[DFT (r2SCAN)] K2ReCl4F2 [I4/mmm]: volume = 23.8 Å³/atom
[DFT (r2SCAN)] LaMg2FeH8 [P-3m1]: volume = 9.1 Å³/atom
[r2SCAN+rVV10] Ca5Cu2O4Cl6 [I4/mmm]: volume = 18.7 Å³/atom
[r2SCAN+rVV10] PdSeS [Pca21]: volume = 20.5 Å³/atom
[DFT (PBE)] Cr4Be3 [P6/mmm]: volume = 9.9 Å³/atom
[r2SCAN+U] MnTiO4 [I41md]: volume = 9.9 Å³/atom
[r2SCAN+rVV10] K3GdAs2S8 [C2/c]: volume = 26.8 Å³/atom; vs measured: volume = 27.30 Å³/atom (200 K, diffraction)
[r2SCAN+rVV10] YMn6Sn6 (Y166) [P6/mmm]: volume = 19.2 Å³/atom